{"formula": "monoclinic W2Mo2SeS7", "sg": "Cm, no. 8", "case": "neutral sulfur vacancy defect (site 4 of 7), periodic cell with 24 atoms", "xc": "DFT (LDA)", "computed largest eigenvalue gap in the neighborhood of the Fermi level [eV]": 0.499, "computed gap between the highest occupied and lowest unoccupied levels [eV]": 0.499}
{"formula": "trigonal YScInN3 (yttrium scandium indium nitride)", "sg": "P3m1, no. 156", "case": "neutral antisite indium on the scandium sublattice (site 1 of 2), periodic cell with 36 atoms", "xc": "HSE03", "computed largest eigenvalue gap in the neighborhood of the Fermi level [eV]": 2.064, "computed gap between the highest occupied and lowest unoccupied levels [eV]": 2.064}
{"formula": "rutile SnO2", "sg": "P42/mnm", "case": "neutral F interstitial, 24-atom cell", "xc": "HSE06@PBE", "computed largest eigenvalue gap in the neighborhood of the Fermi level [eV]": 1.821, "computed gap between the highest occupied and lowest unoccupied levels [eV]": 1.821, "total spin magnetic moment of the cell [μ_B]": 1, "largest local magnetic moment (spin contribution) [μ_B]": 0.279, "experiment": "undoped SnO2 (rutile, P42/mnm): band gap 3.7 eV"}
{"formula": "rhombohedral Zn4S2SeTe", "sg": "R3m, no. 160", "case": "neutral sulfur vacancy defect (site 2 of 2), periodic cell with 32 atoms", "xc": "HSE06@PBE", "computed largest eigenvalue gap in the neighborhood of the Fermi level [eV]": 1.260, "computed gap between the highest occupied and lowest unoccupied levels [eV]": 1.260}
{"formula": "Ba4Zr2HfTiO12", "sg": "I4mm", "case": "N substituting for O (site 5 of 5), 4.17% N", "xc": "HSEsol", "remark": "doubtful", "computed largest eigenvalue gap in the neighborhood of the Fermi level [eV]": 1.858}
{"formula": "monoclinic LiCdPO4", "sg": "C2, no. 5", "case": "(110) biaxial strain, ε_∥ = +1.6%", "xc": "HSE06@PBE", "computed largest eigenvalue gap in the neighborhood of the Fermi level [eV]": 4.757, "computed gap between the highest occupied and lowest unoccupied levels [eV]": 4.757}
{"formula": "triclinic LuAgV4O12 (lutetium silver vanadium oxide)", "sg": "P-1, no. 2", "case": "neutral oxygen vacancy defect (site 6 of 6), periodic cell with 36 atoms", "xc": "B3LYP", "remark": "doubtful", "computed largest eigenvalue gap in the neighborhood of the Fermi level [eV]": 2.074}
{"formula": "rhombohedral InF3 (indium fluoride)", "sg": "R-3c, no. 167", "case": "neutral oxygen in an interstitial position, periodic cell with 32 atoms", "xc": "HSE06@PBE", "computed largest eigenvalue gap in the neighborhood of the Fermi level [eV]": 4.516, "computed gap between the highest occupied and lowest unoccupied levels [eV]": 4.516, "experiment": "undoped InF3 (R-3c): band gap 8.2 eV"}
{"formula": "rhombohedral ZnS (zinc sulfide)", "sg": "R3m, no. 160", "case": "arsenic on the sulfur site, 1-in-16 doping, with -1% equibiaxial strain parallel to (111)", "xc": "PBE+D3(BJ)", "computed largest eigenvalue gap in the neighborhood of the Fermi level [eV]": 1.899, "computed gap between the highest occupied and lowest unoccupied levels [eV]": 0.000, "experiment": "undoped ZnS (zincblende, F-43m): band gap 3.54 eV (300 K, direct)"}
{"formula": "Ga2TeSe", "sg": "P63mc", "case": "neutral Te-on-Se antisite, 72-atom cell", "xc": "r2SCAN+D3(BJ)-ATM", "computed largest eigenvalue gap in the neighborhood of the Fermi level [eV]": 0.909, "computed gap between the highest occupied and lowest unoccupied levels [eV]": 0.909, "experiment": "GaTe0.5Se0.5 (alloy, monoclinic, C2/m): band gap 1.8 eV (nanostructure, photoluminescence)"}
{"formula": "trigonal ordered Sn0.5Ge0.5S2", "sg": "P-3m1, no. 164", "xc": "DFT (r2SCAN)", "computed largest eigenvalue gap in the neighborhood of the Fermi level [eV]": 0.845, "computed gap between the highest occupied and lowest unoccupied levels [eV]": 0.845}
{"formula": "zinc-blende CdSe", "sg": "F-43m", "xc": "DFT (PBE)", "computed largest eigenvalue gap in the neighborhood of the Fermi level [eV]": 0.499, "computed gap between the highest occupied and lowest unoccupied levels [eV]": 0.499, "experiment": "band gap 1.7 eV (sphalerite, 300 K, direct)"}
{"formula": "MgCd3Zn4O8", "sg": "Cm", "case": "neutral Cd interstitial, 32-atom cell", "xc": "HSE06+D3(BJ)-ATM", "computed largest eigenvalue gap in the neighborhood of the Fermi level [eV]": 0.837, "computed gap between the highest occupied and lowest unoccupied levels [eV]": 0.837}
{"formula": "tetragonal Cs2SnBrI5", "sg": "I4mm, no. 107", "case": "neutral tin vacancy defect, periodic cell with 36 atoms", "xc": "hybrid DFT (HSE06)", "computed largest eigenvalue gap in the neighborhood of the Fermi level [eV]": 1.160, "computed gap between the highest occupied and lowest unoccupied levels [eV]": 1.160, "experiment": "Cs2SnBrI5 (alloy, Fm-3m): optical gap 1.38 eV (film, UV-vis-NIR absorption edge)"}
{"formula": "K2NbSbO6", "sg": "Fm-3m", "case": "Sn substituting for Nb, 1 in 4", "xc": "LAK", "computed largest eigenvalue gap in the neighborhood of the Fermi level [eV]": 2.098, "computed gap between the highest occupied and lowest unoccupied levels [eV]": 0.000}
{"formula": "trigonal ordered Cd0.5Zn0.5S", "sg": "P3m1, no. 156", "xc": "HSE06@PBE", "computed largest eigenvalue gap in the neighborhood of the Fermi level [eV]": 2.449, "computed gap between the highest occupied and lowest unoccupied levels [eV]": 2.449}
{"formula": "rhombohedral NaAsF6", "sg": "R-3, no. 148", "case": "lithium on the sodium site, sublattice concentration 1/4", "xc": "HSE06@PBE", "computed largest eigenvalue gap in the neighborhood of the Fermi level [eV]": 7.496, "computed gap between the highest occupied and lowest unoccupied levels [eV]": 7.496}
{"formula": "ordered Sn0.75Si0.25S2", "case": "neutral sulfur vacancy defect (site 2 of 3) in a sheet, periodic cell with 24 atoms", "xc": "HSE06@PBE", "remark": "doubtful", "computed largest eigenvalue gap in the neighborhood of the Fermi level [eV]": 1.173}
{"formula": "trigonal GaBP2", "sg": "P3m1, no. 156", "xc": "HSE06@PBE", "remark": "doubtful", "computed largest eigenvalue gap in the neighborhood of the Fermi level [eV]": 1.111, "computed gap between the highest occupied and lowest unoccupied levels [eV]": 1.111}
{"formula": "NbReS4", "case": "Ta substituting for Nb in a sheet, 25% Ta", "xc": "DFT (PBE)", "computed largest eigenvalue gap in the neighborhood of the Fermi level [eV]": 1.411, "computed gap between the highest occupied and lowest unoccupied levels [eV]": 1.411}
{"formula": "orthorhombic HfZrTi2O8 (hafnium zirconium titanium oxide)", "sg": "Cmm2, no. 35", "xc": "DFT (PBE)", "computed largest eigenvalue gap in the neighborhood of the Fermi level [eV]": 2.312, "computed gap between the highest occupied and lowest unoccupied levels [eV]": 2.312}
{"formula": "trigonal ordered GaTe0.125Se0.875", "sg": "P3m1, no. 156", "xc": "HSE06@PBE", "computed largest eigenvalue gap in the neighborhood of the Fermi level [eV]": 1.217, "computed gap between the highest occupied and lowest unoccupied levels [eV]": 1.217}
{"formula": "GeCrTe3", "case": "aluminum on the chromium site in a sheet, Al doping level: 25%", "xc": "PBE+U", "computed largest eigenvalue gap in the neighborhood of the Fermi level [eV]": 0.574, "computed gap between the highest occupied and lowest unoccupied levels [eV]": 0.574}
{"formula": "GeSb2Te4", "case": "lead on the antimony site (site 2 of 2) in a sheet, Pb doping level: 12.5%", "xc": "DFT (PBEsol)", "computed largest eigenvalue gap in the neighborhood of the Fermi level [eV]": 0.426, "computed gap between the highest occupied and lowest unoccupied levels [eV]": 0.000}
{"formula": "triclinic In3Al4P5As2", "sg": "P1, no. 1", "xc": "HSE06@PBE", "computed largest eigenvalue gap in the neighborhood of the Fermi level [eV]": 1.875, "computed gap between the highest occupied and lowest unoccupied levels [eV]": 1.875}
{"formula": "W2SSe3", "sg": "P-6m2", "xc": "r2SCAN+D3(BJ)", "computed largest eigenvalue gap in the neighborhood of the Fermi level [eV]": 0.616, "computed gap between the highest occupied and lowest unoccupied levels [eV]": 0.616}
{"formula": "monoclinic Cd6S5Se", "sg": "Cm, no. 8", "xc": "DFT (PBEsol)", "computed largest eigenvalue gap in the neighborhood of the Fermi level [eV]": 0.900, "computed gap between the highest occupied and lowest unoccupied levels [eV]": 0.900}
{"formula": "HgZnSiSe4", "sg": "I-4", "xc": "HSE06@PBE", "computed largest eigenvalue gap in the neighborhood of the Fermi level [eV]": 1.925, "computed gap between the highest occupied and lowest unoccupied levels [eV]": 1.925}
{"formula": "monoclinic SnSiS2Se2", "sg": "C2, no. 5", "case": "biaxial ε_∥ = +3% on (001) ≡ {110}_tet", "xc": "DFT (PBEsol)", "computed largest eigenvalue gap in the neighborhood of the Fermi level [eV]": 1.612, "computed gap between the highest occupied and lowest unoccupied levels [eV]": 1.612}
{"formula": "monoclinic InGa2AlO6 (indium gallium aluminum oxide)", "sg": "Cm, no. 8", "case": "neutral antisite aluminum on the gallium sublattice (site 2 of 2), periodic cell with 30 atoms", "xc": "rSCAN", "computed largest eigenvalue gap in the neighborhood of the Fermi level [eV]": 2.719, "computed gap between the highest occupied and lowest unoccupied levels [eV]": 2.719}
{"formula": "monoclinic LuGaO3 (lutetium gallium oxide)", "sg": "C2/m, no. 12", "xc": "HSE06@PBE", "computed largest eigenvalue gap in the neighborhood of the Fermi level [eV]": 4.783, "computed gap between the highest occupied and lowest unoccupied levels [eV]": 4.783}
{"formula": "trigonal HfSSe", "sg": "P3m1, no. 156", "xc": "optB88-vdW", "computed largest eigenvalue gap in the neighborhood of the Fermi level [eV]": 0.635, "computed gap between the highest occupied and lowest unoccupied levels [eV]": 0.635}